{"formula": "GeSnO3", "sg": "Pm-3m, cubic", "xc": "GGA-PBE", "bulk modulus B [GPa]": 139}
{"formula": "InCa2LiO4", "sg": "P4/mmm, tetragonal", "xc": "MACE-MPA-0 (machine-learned potential)", "bulk modulus B [GPa]": 88}
{"formula": "β-Si3N4", "sg": "P6_3/m, hexagonal", "case": "P63 starting geometry", "xc": "GGA-PBE", "bulk modulus B [GPa]": 233, "measured": "bulk modulus = 270 GPa (equation of state)"}
{"formula": "ordered Lu3Ga0.5Al0.5C", "sg": "P4/mmm, tetragonal", "xc": "PET-OMat-S (machine-learned potential)", "bulk modulus B [GPa]": 86}